Calculated properties

calcium metavanadate (C2/m, No. 12), uniaxial [010] strain of -1.5%, laterally clamped by LDA → mh* (harmonic average over directions) 3.052 m0
Nb2Fe3Co (P63/mmc) by N12 → near-Fermi-level density of states (DOS, window half-width ≈ 0.4 eV) 1.372 states/eV per atom, spin polarisation near the Fermi level 5.62 %, maximum local spin moment 0.935 Bohr magnetons
Ni7Al (I4/mmm, No. 139) by MS0 → computed energy band gap 0.00 eV
CuAu5In2 (Pmm2), +2% biaxial strain in the (010) plane, other dimensions held by r²SCAN → mean nearest-neighbour (NN) spacing 2.844 angstrom, minimum first-shell coordination distance d_min of In 2.881 angstrom, longest In–neighbour distance in the first coordination sphere 3.097 angstrom
Ga4Al3SbAs6 (R3m, No. 160) by r²SCAN → volume per atom 23.7 A^3/atom
Cd4MgHgSe4Te2 (Pmm2, No. 25), at 6 gigapascals by HSE → a 4.308 angstrom, lattice parameter b 4.308 angstrom, cell parameter along the c axis 17.89 angstrom, ρ 6.229 g/cm^3, mean nearest-neighbour (NN) spacing 2.591 angstrom, minimum first-shell coordination distance d_min of Cd 2.582 angstrom
tetragonal calcium titanium oxide perovskite, ε_[001] = -0.75%, uniaxial by mTASK (remark: doubtful) → effective mass of electrons 0.82 m0
InGaAl4Bi4P2 (Cm, No. 8) by mTASK (remark: doubtful: the gap is so narrow that the bands may be crossed or inverted) → computed minimum direct energy gap 0.120 eV
C6H6O4 (P21, No. 4) by r2SCAN+D3(BJ) (remark: doubtful: the cell isn't fully relaxed) → volume per atom 9.2 A^3/atom [lab value: volume 9.73 Å³/atom (173 K, diffraction)]
V2Se3Te (R3m, No. 160), constrained to the Mo2Se3Te lattice by optB88-vdW → near-Fermi-level density of states (DOS, window half-width ≈ 0.2 eV) 0.387 states/eV per atom, spin polarisation near the Fermi level -58.54 %, maximum local spin moment 0.973 Bohr magnetons
RbCuWO4 (I-4, No. 82), (001) biaxial strain, ε = +1.5% by r²SCAN → E_strain 1.068 meV/atom, half-trace of the in-plane stress tensor (compression negative) 0.775 GPa
CaAgAl4Ge2 (R-3m, No. 166) by BEEF-vdW → near-Fermi-level density of states (DOS, window half-width ≈ 0.2 eV) 0.175 states/eV per atom
thulium oxyselenide (P-3m1, No. 164), constrained to the Tm2O2S lattice by r²SCAN → magnetic moment per atom 0.80 μB per atom
diiron boride (I4/mcm, No. 140), (001) biaxial strain, ε = +1.2% by PBEsol+DMFT → maximum PM-phase persistent d-shell moment 0.933 Bohr magnetons, largest unscreened (instantaneous) d-shell local moment 1.960 Bohr magnetons, QP mass enhancement 2.243
GeAsSe (Pnna), +2.25% biaxial strain in the (001) plane by r2SCAN+D3(BJ) → E_strain 7.322 meV/atom, half-trace of the in-plane stress tensor (compression negative) 2.017 GPa
dinickel silicide (P63/mmc, No. 194), constrained to the Pd2Si lattice by optB86b-vdW → magnetic moment per atom 0.00 μB per atom